Calculated properties

Compound	Symmetry	Case	Theory	Remark	Result	experiment
cubic V6PdGa	Pm-3	on the lattice of Cr6PdGa	r2SCAN	doubtful: a missing or small moment may come from starting with too little spin, or none	density of states within about 0.2 eV of the Fermi level 1.474 states/eV per atom	-
monoclinic TiSn2S4Se2	Cm	on the lattice of ZrSn2S4Se2	CAM-B3LYP	-	calculated smallest direct gap 4.178 eV	-
orthorhombic P2S3	Pnma	-	MGGAC	-	hole mass (harmonic mean over directions) 0.761 m_e; median energy of the optical transitions 4.113 eV	-
Sr5BiPO2	Cm	on the lattice of Ba5BiPO2	HSE06	-	onset of strong absorption (10 per μm) 1.997 eV; reflectance at 589 nm 30.33 %; refractive index at 589 nm 3.314; extinction coefficient at 589 nm 0.644; refractive index at 193 nm 1.218; extinction coefficient at 193 nm 1.200	-
orthorhombic VMo6Cr	Cmmm	-	PBEsol	-	lowest optical phonon at the zone centre (negative if imaginary) 165.0 cm⁻¹	-
tetragonal CrSe	I-4m2	-	r2SCAN	-	volume 21 Å³ per atom	CrSe (P63/mmc): volume 17.97 Å³/atom (diffraction)
monoclinic Y2Co2CPb2	C2/m	-	PET-OMat-S (machine-learned potential)	-	formation energy -0.3 eV per atom	-
tetragonal Zr5Te4	I4/m	+2% uniaxial strain along [100]	MS-PBEl	-	density of states within about 0.2 eV of the Fermi level 0.614 states/eV per atom	-
Hf2AlO	P63/mmc	-	r2SCAN	-	bulk modulus 161 GPa	-
monoclinic ScTaS4	P2/m	+2.4% biaxial strain in the (100) plane	HISS+SOC	-	calculated smallest direct gap 1.346 eV	-
PtFe2Ni5	Cmmm	-	r2SCAN	-	density of states within about 0.2 eV of the Fermi level 0.817 states/eV per atom; spin polarisation near the Fermi level -66.50 %; largest spin moment on one atom 3.329 μB	-
tetragonal RbMgAs	P4/nmm	-	rSCAN	-	formation energy -0.8 eV per atom	-
monoclinic Cu2SiSe3	P21/c	-	HSE06	-	calculated smallest direct gap 2.105 eV	-
monoclinic WNb10	C2/m	-	r2SCAN	-	density 9.443 g/cm³; mean distance to the nearest neighbour 2.814 Å; lattice constant a 10.39 Å; lattice constant b 3.282 Å; lattice constant c 11.92 Å; β of the conventional cell 105.6 °	-
orthorhombic WPd4Ag	Pmmm	-	r2SCAN	-	density 12.96 g/cm³; mean distance to the nearest neighbour 2.682 Å; lattice constant a 2.772 Å; lattice constant b 3.996 Å; lattice constant c 8.295 Å; mean distance from the W site to its 12 nearest neighbours 2.754 Å	-
Pb2Sn2MgS5	R3m	at 8 GPa	r2SCAN	-	density of states within about 0.2 eV of the Fermi level 0.038 states/eV per atom	-
orthorhombic C4H11NO2S	Pmn21	+3.38% shear strain between [100] and [001]	r²SCAN+D3(BJ)	-	mean electron effective mass 0.99 electron masses	-
tetragonal Mn3Fe3Pt2Ni2	P4mm	-	LDA	-	calculated band gap 0.0 eV	-
YAl3O6	R-3	-	PBEsol	-	elastic Debye temperature 753.1 K	-
SnPtS4	C2/m	-	HSE06	doubtful: it includes the strain energy of another functional's geometry	formation energy -0.4 eV per atom	-
trigonal MgMnBr6	P312	-	WC	-	volume 25 Å³ per atom	-
cubic Ba2CdSeO6	Fm-3m	-	TASK	-	calculated band gap 1.1 eV	-
C49 HfGe2	-	-	M06-SX	-	density of states within about 0.2 eV of the Fermi level 0.210 states/eV per atom	-
TiV3In2Ge2	P3m1	-	LDA	-	density of states within about 0.2 eV of the Fermi level 0.821 states/eV per atom	-